DFT results

monoclinic As4Li6LuY (C2/m, No. 12) by GGA-PBEsol → shear sound speed (polycrystalline) 3.149 km/s, elastic Debye temperature θD 403.8 K
NaIn2GaBr4 (P2/m) by GGA-PBEsol → shear sound speed (polycrystalline) 1.336 km/s, elastic Debye temperature θD 142.4 K
hexagonal BiIn (P63mc, No. 186) by GGA-PBEsol → shear sound speed (polycrystalline) 1.420 km/s, elastic Debye temperature θD 141.0 K [experiment: BiIn (P4/nmm): Debye temperature 139.8 K (calorimetric, low-temperature specific heat)]
rhombohedral Ba3GeO3S2 (R3m, No. 160) by GGA-PBEsol → shear sound speed (polycrystalline) 2.047 km/s, elastic Debye temperature θD 238.3 K
tetragonal Al2InP2Sb (I-4m2, No. 119) by BEEF-vdW → shear sound speed (polycrystalline) 3.045 km/s, elastic Debye temperature θD 341.3 K
orthorhombic MnRu3Si4Y2 (C222, No. 21) by MACE-MPA-0 (machine-learned potential) → shear sound speed (polycrystalline) 3.103 km/s, elastic Debye temperature θD 402.9 K
YBiO4 (P2/c) by GGA-PBEsol → shear sound speed (polycrystalline) 2.443 km/s, elastic Debye temperature θD 347.5 K
K2AcLaS4 (P2/m) by GGA-PBEsol → shear sound speed (polycrystalline) 2.356 km/s, elastic Debye temperature θD 253.0 K
orthorhombic Mg5SSe4 (Immm, No. 71) by r²SCAN → shear sound speed (polycrystalline) 3.518 km/s, elastic Debye temperature θD 428.1 K
tetragonal FePt4Ru3 (I4/mmm, No. 139) by MACE-MPA-0 (machine-learned potential) (remark: not the ground state) → shear sound speed (polycrystalline) 2.916 km/s, elastic Debye temperature θD 396.5 K
orthorhombic InN2Sc (Pmmn, No. 59) by GGA-PBEsol → shear sound speed (polycrystalline) 4.162 km/s, elastic Debye temperature θD 604.1 K
MgRuSn (Pmmm) by GGA-PBEsol → shear sound speed (polycrystalline) 2.858 km/s, elastic Debye temperature θD 347.9 K
rhombohedral Al3Ga4N7 (R3m, No. 160) by GGA-PBEsol → shear sound speed (polycrystalline) 4.733 km/s, elastic Debye temperature θD 704.3 K
cubic AlPtSn (F-43m, No. 216) by PET-OMAD-S (machine-learned potential) → shear sound speed (polycrystalline) 1.751 km/s, elastic Debye temperature θD 219.1 K
trigonal C6Mn2P6Ru (P-31m, No. 162) by GGA-PBEsol (remark: not the ground state) → shear sound speed (polycrystalline) 1.420 km/s, elastic Debye temperature θD 180.0 K
orthorhombic As8CdMg3 (C222, No. 21) by PET-OMAD-S (machine-learned potential) → shear sound speed (polycrystalline) 1.801 km/s, elastic Debye temperature θD 208.5 K
orthorhombic IrSi2 (Pnnm, No. 58) by GGA-PBEsol → shear sound speed (polycrystalline) 3.098 km/s, elastic Debye temperature θD 414.3 K
orthorhombic Al2Co2LaPt (Cccm, No. 66) by GGA-PBEsol → shear sound speed (polycrystalline) 2.961 km/s, elastic Debye temperature θD 389.7 K
monoclinic As2Ca3La3PS3 (Cm, No. 8) by PET-MAD-S 1.6 (machine-learned potential) → shear sound speed (polycrystalline) 2.958 km/s, elastic Debye temperature θD 326.9 K
monoclinic CdHg4SSe2Te2 (Cm, No. 8) by SevenNet-l3i5 (machine-learned potential) → shear sound speed (polycrystalline) 1.328 km/s, elastic Debye temperature θD 139.9 K
tetragonal Fe2MgY3 (P4/mmm, No. 123) by r²SCAN (remark: doubtful: it relaxed to a cell whose proportions differ from the given one's by over 8%) → shear sound speed (polycrystalline) 2.560 km/s, elastic Debye temperature θD 294.7 K
monoclinic AlB2CrMn (C2/m, No. 12) by HSE → shear sound speed (polycrystalline) 5.958 km/s, elastic Debye temperature θD 943.0 K
triclinic BiO10Sb3Si2 (P1, No. 1) by GGA-PBEsol → shear sound speed (polycrystalline) 2.629 km/s, elastic Debye temperature θD 364.7 K, hole effective mass (harmonic mean over directions) 1.779 m₀
orthorhombic AgBaSSeTeY (Cmc21, No. 36) by PET-OMAD-S (machine-learned potential) → shear sound speed (polycrystalline) 2.131 km/s, elastic Debye temperature θD 236.4 K